## MoSSe (space group P3m1), +0.75% biaxial strain in the (0001) plane
DFT (LDA) results
direction-averaged hole mass m<sub>h</sub> (harmonic mean): 0.749 mₑ

## CdHgZn<sub>2</sub>Te<sub>4</sub> (space group #156)
Stillinger-Weber (force field) results
remark: without LO-TO splitting
highest optical phonon frequency at Γ: 268 1/cm

## AlN (space group F-43m), -1.6% biaxial strain in the (110) plane
PET-OMAD-S (machine-learned potential) results
strain energy per atom: 7.365 meV per atom
mean in-plane normal stress in the tension-positive convention: -7.056 GPa

## TiTa<sub>2</sub>NbC<sub>4</sub> (space group #8), (010) in-plane biaxial strain of +3%
DFT-PBEsol results
density of states within about 0.2 eV of the Fermi energy: 0.330 states/eV per atom
strain energy per atom: 37.81 meV per atom
mean in-plane normal stress in the tension-positive convention: 18.28 GPa

## CrMnPSb (space group #156)
DFT (r2SCAN) results
net spin moment: 1.4 μ_B/atom

## Ba<sub>3</sub>ZrTi<sub>2</sub>O<sub>9</sub> (space group #25)
hybrid DFT (HSE06) results
theoretical E<sub>g</sub>: 3.7 eV

## SnGe2SiO8 (space group C2/m)
r²SCAN+D3(BJ) results
remark: doubtful: it includes the strain energy of another functional's geometry
formation energy per atom: -2.1 eV per atom

## ZrV (space group #65)
DFT-PBE results
remark: not the ground state
ρ: 6.475 g cm⁻³
average nearest-neighbour interatomic distance: 2.790 Å
cell parameter a: 3.430 Å
length of lattice vector b: 4.831 Å
lattice constant c: 4.401 Å
avg. NN distance at the Zr site (8 neighbors): 2.876 Å

## FeMn2 (space group P-3m1)
MEAM (force field) results
remark: without LO-TO splitting
highest optical phonon frequency at Γ: 218 1/cm

## InCu7O4 (space group P2/m), +3% uniaxial strain along [001], other dimensions held
SevenNet-0+D3(BJ) (machine-learned potential) results
remark: doubtful: it relaxed to a cell whose proportions differ from the given one's by over 8%
strain energy per atom: 6.861 meV per atom
uniaxial stress σ (positive in tension): 5.331 GPa

## boron nitride (BN) (space group #187), (0001) in-plane biaxial strain of +1%
GFN1-xTB (tight binding) results
remark: without LO-TO splitting
highest optical phonon frequency at Γ: 1196 1/cm
measured: unstrained BN (hexagonal, P63/mmc): highest zone-centre phonon 1370 cm⁻¹ (Lorentz oscillator parameters from literature infrared data)

## metallic silver (Ag)
DFT (LDA) results
volume per atom: 16 Å³/atom
measured: volume 17.05 Å³/atom (293 K, diffraction)

## Cd<sub>2</sub>SeTe (space group #156), pressure: 2 GPa
DFT-PBEsol results
remark: without LO-TO splitting
highest optical phonon frequency at Γ: 197 1/cm

## half-Heusler lithium zinc arsenide
DFT-PBEsol results
Hill-averaged Poisson ratio: 0.219
longitudinal wave velocity of the polycrystalline aggregate: 5.040 km/s
v<sub>t</sub> (polycrystal): 3.025 km/s
Debye temperature from elastic wave velocities: 387.6 K

## MgCoF<sub>4</sub> (space group #65)
PBE+U results
net spin moment: 0.5 μ_B/atom

## hafnium dioxide (HfO<sub>2</sub>) (space group #137), (001) in-plane biaxial strain of -3%
GW (G0W0 from LDA) results
theoretical min. direct gap: 6.608 eV
measured: unstrained HfO2 (phase not stated): smallest direct gap 5.9 eV

## S (space group P3221), +0.75% biaxial strain in the (0001) plane
PBEsol+D3 results
volume per atom: 22 Å³/atom
measured: unstrained S (Fddd): volume 26.15 Å³/atom (293 K, diffraction)

## tungsten(IV) sulfide (WS<sub>2</sub>) (space group #194), in the WSe<sub>2</sub> lattice
DFT (LDA) results
remark: without LO-TO splitting
highest optical phonon frequency at Γ: 414 1/cm
measured: WS2 (P63/mmc): highest zone-centre phonon 438 cm⁻¹ (at 300 K, by infrared reflectance, on a pressed pellet)

## AuCu<sub>3</sub>Sn<sub>4</sub> (space group #12), (001) in-plane biaxial strain of -0.8%
CHGNet 0.3.0 (machine-learned potential) results
volume per atom: 20 Å³/atom

## WPt<sub>2</sub>Se<sub>6</sub>, ultrathin sheet
RPBE results
WF: 4.4 eV

## InBPAs (space group #160)
PET-OMat-S+D3(BJ) (machine-learned potential) results
volume per atom: 19 Å³/atom

## Hf2Ni3Si4 (space group Cmce), +3% biaxial strain in the (001) plane
MACE-MPA-0 (machine-learned potential) results
volume per atom: 14 Å³/atom

## HfZrSiGe (space group #6), in the HfTiSiGe lattice
DFT (r2SCAN) results
theoretical E<sub>g</sub>: 0.0 eV

## In3AlAs4 (space group Cc)
DFT (r2SCAN) results
volume per atom: 27 Å³/atom

## chalcopyrite CuInSe2 (space group I-42d), +1% biaxial strain in the (110) plane
PET-OMAD-S (machine-learned potential) results
strain energy per atom: 1.443 meV per atom
mean in-plane normal stress in the tension-positive convention: 0.956 GPa

## WMo2Si6 (space group C222), +0.75% biaxial strain in the (010) plane
DFT-PBEsol results
cell parameter a: 4.614 Å
length of lattice vector b: 7.897 Å
lattice constant c: 6.630 Å
ρ: 7.482 g cm⁻³
average nearest-neighbour interatomic distance: 2.567 Å
minimum first-shell distance around W: 2.589 Å

## InGa<sub>2</sub>AlS<sub>6</sub> (space group #8)
DFT-PBE results
volume per atom: 22 Å³/atom

## cadmium dibromide (CdBr<sub>2</sub>), ultrathin sheet
HSE06@PBE results
theoretical E<sub>g</sub>: 4.4 eV

## antifluorite potassium monoxide
DFT-PBEsol results
cell parameter a: 6.347 Å
ρ: 2.446 g cm⁻³
average nearest-neighbour interatomic distance: 2.749 Å
minimum first-shell distance around O: 2.749 Å
maximum distance from O to its first-shell neighbors: 2.749 Å
measured: a = 6.436 Å (anti-fluorite, 298 K), density 2.32 g/cm³ (cubic, 298 K)

## MgCdMnO<sub>3</sub> (space group #156), in the MgCdZnO<sub>3</sub> lattice
PW91 results
density of states within about 0.4 eV of the Fermi energy: 0.092 states/eV per atom
spin polarization ratio near the Fermi energy: 60.33 %
max. atomic spin moment m<sub>s</sub>: 4.454 μB

## SnGe (space group P63/mmc)
GFN1-xTB (tight binding) results
energy relative to the R-3m phase: -215.9 meV per atom

## indium trifluoride (InF<sub>3</sub>) (space group #221)
DFT-PBEsol results
theoretical E<sub>g</sub>: 3.5 eV
measured: InF3 (R-3c): band gap 8.2 eV